Q: What does PBEsol give for TaSiC2 (R3m, rhombohedral)?
A: The lowest zone-center optical phonon frequency (negative if imaginary) is 136.3 cm-1.

Q: What does r2SCAN give for MgCdSSe (P3m1, trigonal) (biaxially strained by -0.8% in the (10-10) plane)?
A: The lowest zone-center optical phonon frequency (negative if imaginary) is 57.66 cm-1, the mean high-frequency relative permittivity is 4.890 and the directionally averaged long-wavelength refractive index is 2.211.

Task: estimate the GFN1-xTB (tight binding) result for an isolated sheet of germanium.
Answer: lowest zone-center optical phonon frequency (negative if imaginary) -85.06 cm-1

Task: estimate the PBE+D3(BJ) result for γ-indium monoselenide (uniaxial strain ∥ [11-20]: +0.75%).
Answer: lowest zone-center optical phonon frequency (negative if imaginary) 38.21 cm-1

Task: estimate the PET-MAD-S 1.6 (machine-learned potential) result for HfZrN2 (P4mm).
Answer: lowest zone-center optical phonon frequency (negative if imaginary) 65.11 cm-1

Task: estimate the MACE-MPA-0 (machine-learned potential) result for an isolated sheet of manganese(II) iodide.
Answer: lowest zone-center optical phonon frequency (negative if imaginary) 56.30 cm-1

Q: What does Stillinger-Weber (force field) give for ordered CdSe0.5Te0.5 (P3m1, trigonal) (under biaxial strain of -1.5% in the (11-20) plane, other dimensions fixed)?
A: The lowest zone-center optical phonon frequency (negative if imaginary) is 62.99 cm-1.

Task: estimate the PET-OMat-S (machine-learned potential) result for Pt6GeSi2 (P-6, hexagonal).
Answer: lowest zone-center optical phonon frequency (negative if imaginary) -27.93 cm-1

Task: estimate the LDA result for ordered AlAs0.5Sb0.5 (R3m, rhombohedral).
Answer: lowest zone-center optical phonon frequency (negative if imaginary) 60.36 cm-1

Q: What does PET-MAD-S 1.6 (machine-learned potential) give for HfTi2TaSi8 (Pm)?
A: The lowest zone-center optical phonon frequency (negative if imaginary) is 113.4 cm-1.

Q: What does PET-OMAD-S+D3(BJ) (machine-learned potential) give for ordered Sr0.75Ca0.25Se (Cmmm, orthorhombic)?
A: The lowest zone-center optical phonon frequency (negative if imaginary) is 66.12 cm-1.

Task: estimate the PET-MAD-S 1.6+D3(BJ) (machine-learned potential) result for a sheet of GaTe.
Answer: lowest zone-center optical phonon frequency (negative if imaginary) 45.32 cm-1

Task: estimate the CHGNet 0.3.0+D3(BJ) (machine-learned potential) result for strontium nitride chloride (R-3m, rhombohedral) (biaxially strained by -1% in the (0001) plane).
Answer: lowest zone-center optical phonon frequency (negative if imaginary) 72.97 cm-1

Q: What does MACE-MPA-0 (machine-learned potential) give for MoVB2 (I41md, tetragonal)?
A: The lowest zone-center optical phonon frequency (negative if imaginary) is 133.8 cm-1.

Q: What does PBE give for Mg2Zn3Se2Te3 (R3m, rhombohedral)?
A: The lowest zone-center optical phonon frequency (negative if imaginary) is 30.30 cm-1.

Q: What does MACE-MPA-0 (machine-learned potential) give for GeHf5N8 (F-43m, cubic)?
A: The lowest zone-center optical phonon frequency (negative if imaginary) is 40.59 cm-1.

Q: What does GFN1-xTB (tight binding) give for zinc-blende gallium arsenide (uniaxial strain ∥ [110]: +3%, transverse dimensions constant)?
A: The lowest zone-center optical phonon frequency (negative if imaginary) is 194.3 cm-1.

Q: What does PET-OMat-S (machine-learned potential) give for SrPtAs (P63/mmc, hexagonal) (uniaxial strain ∥ [1-100]: -2.4%)?
A: The lowest zone-center optical phonon frequency (negative if imaginary) is 46.02 cm-1.

Task: estimate the PBEsol result for double perovskite Ba2ScTaO6.
Answer: lowest zone-center optical phonon frequency (negative if imaginary) 85.90 cm-1, mean high-frequency relative permittivity 5.030, directionally averaged long-wavelength refractive index 2.243 and signed birefringence (n_ε − n_ω) 0.000

Q: What does PBEsol give for LaYO3 (P3m1)?
A: The lowest zone-center optical phonon frequency (negative if imaginary) is 119.6 cm-1 and the mean high-frequency relative permittivity is 4.709.

Q: What does PBE give for an isolated sheet of WSSe?
A: The lowest zone-center optical phonon frequency (negative if imaginary) is 197.8 cm-1.

Task: estimate the PET-OMat-S (machine-learned potential) result for Mn2PtPd (P4/mmm, tetragonal) (remark: not the ground state).
Answer: lowest zone-center optical phonon frequency (negative if imaginary) 108.1 cm-1

Q: What does MACE-MPA-0 (machine-learned potential) give for MnFe2Pd3Ni6 (Pmm2, orthorhombic)?
A: The lowest zone-center optical phonon frequency (negative if imaginary) is 91.33 cm-1.

Q: What does Stillinger-Weber (force field) give for CdHgSTe (P3m1, trigonal) (biaxially strained by -0.8% in the (0001) plane)?
A: The lowest zone-center optical phonon frequency (negative if imaginary) is 55.83 cm-1.

Q: What does PBEsol give for LaGa2 (P6/mmm, hexagonal)?
A: The lowest zone-center optical phonon frequency (negative if imaginary) is 61.64 cm-1.

Q: What does PBEsol give for magnesium sulfide (P63mc, hexagonal) (biaxially strained by -1.5% in the (11-20) plane)?
A: The lowest zone-center optical phonon frequency (negative if imaginary) is 57.22 cm-1, the mean high-frequency relative permittivity is 4.154 and the directionally averaged long-wavelength refractive index is 2.038.
When unstrained MgS (B1, Fm-3m) is measured, the refractive index is 2.271 (at 589 nm). When unstrained MgS (rock-salt, Fm-3m) is measured, the electronic permittivity is 5.11.

Task: estimate the MACE-MPA-0 (machine-learned potential) result for Sc2SrSnO6 (R3).
Answer: lowest zone-center optical phonon frequency (negative if imaginary) 116.2 cm-1

Q: What does GFN1-xTB (tight binding) give for ordered Si0.5Ge0.25Sn0.25 (P3m1, trigonal)?
A: The lowest zone-center optical phonon frequency (negative if imaginary) is 35.84 cm-1.

Q: What does PBE give for willemite-II Si3N4 (I-43d) (+1.5% biaxial strain in the (111) plane)?
A: The lowest zone-center optical phonon frequency (negative if imaginary) is 276.2 cm-1 and the mean high-frequency relative permittivity is 4.763.
Experimentally, unstrained Si3N4 (P63/m) has an electronic permittivity of 4.

Q: What does PBEsol give for Cd2PbSnS4 (Cmmm, orthorhombic)?
A: The lowest zone-center optical phonon frequency (negative if imaginary) is 44.97 cm-1.

Q: What does SevenNet-l3i5 (machine-learned potential) give for Re3Mn3In2C2 (P4mm, tetragonal) (remark: not the ground state)?
A: The lowest zone-center optical phonon frequency (negative if imaginary) is -45.09 cm-1.

Q: What does PET-OMAD-S (machine-learned potential) give for Zr3Ti4N7 (C2/m, monoclinic)?
A: The lowest zone-center optical phonon frequency (negative if imaginary) is 127.3 cm-1.